Calculated properties

ZnAg (space group Fd-3m) by HSE06 → cell volume per atom 16 Å³ per atom [experiment: ZnAg (Pm-3m): volume 15.72 Å³/atom (diffraction)]
Hf₅Zn₄Al (space group P4/mmm, No. 123) by PBEsol → computed electronic band gap 0.0 eV
SrCo₂NiF₈ (space group P2/m, No. 10) by PBEsol+SOC (remark: not the ground state) → maximum atom-resolved spin moment 2.706 μB, maximum magnitude of the site-projected orbital moment 0.238 μB
LaPd₄Zn (space group F-43m, No. 216) by LDA → computed electronic band gap 0.0 eV
Y₂Ag₂MgGa₂ (space group P1, No. 1), ordered, space group Cm by HSE03+SOC → computed electronic band gap 0.0 eV
TiCo₅ (space group F-43m, No. 216), same cell size and shape as HfCo₅ by PET-OMat-S (machine-learned potential) → isotropic aggregate VP 5.392 km/s, transverse wave speed cT in a polycrystalline solid 2.859 km/s, θD from elastic constants 409.1 K
Pt₆InSb (space group P4/mmm, No. 123) by HSE12s → computed electronic band gap 0.0 eV
Hf₃S₄SeTe (space group P3m1, No. 156) by LDA → mean density of states in a window of roughly ±0.2 eV centred on EF 0.186 states/eV per atom
matlockite-type BaFCl (space group P4/nmm), on the lattice of BaFBr by PBEsol (remark: without LO-TO splitting) → highest optical phonon frequency at Γ 260 cm^-1
Ba6Au3Sb2As (space group C2/m), C2/m order by PET-OMat-S (machine-learned potential) → VRH shear modulus G 14.83 GPa, Young's modulus E in the Hill approximation 38.40 GPa, highest phonon frequency at q = 0 for the cell used in the calculation 110.5 cm^-1, configurational energy (Immm ordering taken as zero) 0.161 meV atom⁻¹, Poisson's ratio (Voigt–Reuss–Hill average) 0.295, isotropic aggregate VP 2.727 km/s
Ti₂RuNi₂Pt₅ (space group P4/mmm, No. 123) by PET-OMat-S (machine-learned potential) → ΔHf -0.4 eV/atom
CdTe₂O₅ (space group C2/c, No. 15) by SevenNet-l3i5+D3(BJ) (machine-learned potential) → lowest ω_opt(Γ) (< 0 if imaginary) 40.41 cm^-1
TiNb₃CN₃ (space group P3m1, No. 156) by PET-OMAD-S (machine-learned potential) (remark: without LO-TO splitting) → highest optical phonon frequency at Γ 693 cm^-1
C8H14O4 (space group P1), at 1 GPa by rVV10 (remark: doubtful) → harmonic mean of the directional hole effective masses 3.783 m_e
C₂₂H₂₄O₄ (space group P-1, No. 2) by SevenNet-l3i5+D3(BJ) (machine-learned potential) → lowest ω_opt(Γ) (< 0 if imaginary) 28.53 cm^-1
Mo₃Cu (space group Pm-3n, No. 223) by PET-OMat-S (machine-learned potential) → B0 199 GPa
Mg₃La₃IrPd₂ (space group P-62m, No. 189) by BLYP (remark: doubtful: it includes the strain energy of another functional's geometry) → ΔHf -0.8 eV/atom
PbLaN (space group P4/nmm, No. 129) by SG4 → lowest ω_opt(Γ) (< 0 if imaginary) 34.46 cm^-1
C₄H₂₁NO₆ (space group P2₁/m, No. 11), at p = 0.5 GPa by r²SCAN+D3(BJ) → volumetric mass density 1.261 g cm⁻³, ⟨dNN⟩ 1.030 angstrom, minimum distance from O to its nearest neighbors 0.983 angstrom, maximum distance from O to its first-shell neighbors 1.030 angstrom
CsICl₆ (space group R-3, No. 148), -4.5% biaxial strain in (0001), no Poisson relaxation by r2SCAN → electron effective mass 1.25 m_e
CaSn₂S₃ (space group P-3m1, No. 164), at p = 3 GPa by PBEsol → energy at which optical absorption first reaches 10 per micrometre 1.716 eV, optical reflectivity at a wavelength of 589 nm 42.40 %, real refractive index (589 nm) 4.561, extinction coefficient k at 589 nm 0.866, real refractive index (193 nm) 1.075, extinction coefficient k at 193 nm 2.021
Ti₄N₃O (space group Cmmm, No. 65) by HSE12s → cell volume per atom 9 Å³ per atom
MgCd2Cl6 (space group C2/m) by r²SCAN+rVV10 → cell volume per atom 24 Å³ per atom
Ti2Pt3S3Se7 (space group P3m1), at 3 GPa by GFN1-xTB (tight binding) → computed electronic band gap 0.0 eV
Hf₂GaN (space group R-3m, No. 166) by r2SCAN → lattice parameter a 3.196 angstrom, cell length c 20.72 angstrom, volumetric mass density 11.98 g cm⁻³, ⟨dNN⟩ 2.393 angstrom
V₄CrSe₄ (space group I4/m, No. 87) by BLYP (remark: doubtful: it includes the strain energy of another functional's geometry) → ΔHf -0.6 eV/atom
SiIBr₂ (space group C2/m, No. 12) by rev-vdW-DF2 → cell volume per atom 36 Å³ per atom
TlLuTe₂ (space group P6₃/mmc, No. 194) by PBEsol (remark: without LO-TO splitting) → highest optical phonon frequency at Γ 157 cm^-1
C₈H₅NiS₅ (space group P2₁, No. 4), at p = 1.5 GPa by HSE06+D3(BJ) → computed electronic band gap 1.1 eV
SrMg₂Hg₆ (space group Immm, No. 71), +3.6% biaxial strain in (001), no Poisson relaxation by PBEsol (remark: doubtful) → strain-induced change in total energy 15.63 meV atom⁻¹
CsVCl₃ (space group P6₃/mmc, No. 194), +0.5% isotropic strain within the (0001) plane by M06-SX (remark: doubtful: the run may have ended in a false, metastable or unconverged electronic or spin state) → computed electronic band gap 0.0 eV
PtNi2CuCo4 (space group P4mm) by LDA → computed electronic band gap 0.0 eV